First-principles data

| Compound | Space group | Case | Method | Volume [Å³ per atom] | observed |
|---|---|---|---|---|---|
| In₃CuY | I4mm | - | PBEsol | 22.1 | - |
| KZn2BO3Cl2 | R32 | - | SevenNet-l3i5 (machine-learned potential) | 21.7 | - |
| TaAg | C2/m | - | PBEsol | 16.9 | - |
| monoclinic VInO₄ | C2/m | - | HSE06 | 13.8 | VInO4 (Cmcm): volume 13.53 Å³/atom (diffraction) |
| Ni₂LaAs₂ | Fmmm | - | HISS+SOC | 16.7 | - |
| BiO2 | C2/c | +2% uniaxial strain along [001] | PBEsol | 14.3 | unstrained BiO2 (C2/c): volume 13.98 Å³/atom (diffraction) |
| PtS | P42/mmc | -4.5% biaxial strain in the (100) plane | r2SCAN | 17.7 | unstrained PtS (P42/mmc): volume 18.36 Å³/atom (diffraction) |
| ordered MgS₀.₈Te₀.₂ | I-4m2 | - | PBEsol+D3 | 24.3 | - |